Simulation summary

At the PBEsol level, TmIn3 in Pm-3m shows a volume of 24 Å^3/atom. Measurements on TmIn3 (Pm-3m) find a volume of 22.10 Å³/atom (diffraction). According to r2SCAN, CaMg2AsSb in P3m1 has a volume of 26 Å^3/atom. At the PET-MAD-S 1.6 (machine-learned potential) level, monoclinic Zn₃STe₂ in Cc shows a volume of 25 Å^3/atom. At the r2SCAN level, triclinic hafnium zirconium oxide Hf₃Zr₃O₂ in P1 shows a volume of 17 Å^3/atom. According to MACE-MPA-0 (machine-learned potential), tetragonal intermetallic VCo₄Ga₃ in I4/mmm has a volume of 12 Å^3/atom. According to r2SCAN+D3(BJ), monoclinic tin rhenium sulfide SnReS₄ in Cm (remark: doubtful: the cells may differ in a second way, such as a distortion that only some of them made, so their differences needn't come from the stated change) has a volume of 20 Å^3/atom. At the HSE06 level, rhombohedral Ba₂BiSbO₆ shows a volume of 16 Å^3/atom. As measured, it has a volume of 15.66 Å³/atom (diffraction). At the r2SCAN+D3(BJ) level, orthorhombic rhodium boride Rh₂B in Pnma shows a volume of 11 Å^3/atom.